## BiIn2IrO8 in Cmmm, biaxially strained by -1.6% in the (001) plane
DFT (r2SCAN) results
cell volume per atom: 12 A^3/atom

## rock salt CdTe in Fm-3m, biaxially strained by +1.5% in the (110) plane
MS-B86bl results
cell volume per atom: 28 A^3/atom
measured: unstrained CdTe (F-43m): volume 34.01 Å³/atom (diffraction)